First-principles data

Crystal  Symmetry  Functional  Result  observed
BaCaZnBi2  Cmc21, no. 36  r2SCAN+rVV10  volume 32.7 Å³/atom  -
high-temperature monoclinic BiPO4  -  GW (G0W0@r2SCAN)  calculated Eg 6.24 eV  band gap = 4.54 eV (powder, diffuse reflectance)
monoclinic Cu2SiS3  Cc, no. 9  r2SCAN shifted to the HSE06 gap  calculated optical absorption onset relative to Eg 0.12 eV; direct absorption edge (α = 10 μm⁻¹) 2.89 eV; α at 589 nm (direct transitions only) 0.00 per μm; ideal PCE at 0.5 μm absorber thickness (direct transitions only) 11.2 %  -
CsGdNiO3  Cmcm, no. 63  r2SCAN+U  m*_DOS (electrons) 7.0 m0; conduction-band effective DOS at 300 K 4.6e+20 per cm³; separation between the lowest conduction band and the next one of the same spin 0.00 eV; hole effective mass mh* 5.7 m0; mdh* 8.4 m0; valence-band effective DOS at 300 K 6.1e+20 per cm³  -
Mg30ZnNiO32  P4/mmm, no. 123  r2SCAN+U  VBM offset between the two spin channels 0.66 eV; energy separation between the spin-up and spin-down conduction band minima 0.66 eV  -
CuAl  P6/mmm, no. 191  r²SCAN  Drude plasma energy ħΩ_p 6.38 eV; RMS Fermi velocity 9.10 ×10⁵ m/s; figure of merit ρ0λ 11.6 ×10⁻¹⁶ Ω m²; plasma frequency along the direction where it is lowest 5.76 eV; ωp,max 7.47 eV; figure of merit ρλ along the optimal transport axis 9.13 ×10⁻¹⁶ Ω m²  -
Hf3Ru3GeAs2  P-62m, no. 189  r²SCAN  Hf-5d N(EF) per eV per Hf atom 0.57; Ru-4d N(EF) per eV per Ru atom 0.56; Ge-4s N(EF) per eV per Ge atom 0.009; Ge-4p N(EF) per eV per Ge atom 0.21; As-4s N(EF) per eV per As atom 0.016; As-4p N(EF) per eV per As atom 0.073  -
LaPd2Zn5  Immm  r²SCAN  ⟨q_Bader⟩(La) 1.56 e; ⟨q_Bader⟩(Pd) -0.96 e; ⟨q_Bader⟩(Zn) 0.07 e  -
LaMgGeSi  I41/amd  r²SCAN  B0 72 GPa  -
Mg2VPt9  P4/mmm, no. 123  r²SCAN  V-3d N(EF) per eV per V atom 1.49; Pt-5d N(EF) per eV per Pt atom 0.83  -
PaPuSe4  P4/mmm, no. 123  r2SCAN+rVV10  ε2^inter(0.5 eV) 3.2; ε2^inter(0.75 eV) 4.6; ε2^inter(1 eV) 6.7; ε2^inter(1.25 eV) 3.9; ε2^inter(1.5 eV) 3.4; ε2^inter(2 eV) 13  -
SnICl  Pnma, no. 62  r2SCAN+rVV10  Sn–Cl nearest-neighbor distance 2.62 Å; Sn–I nearest-neighbor distance 3.07 Å  -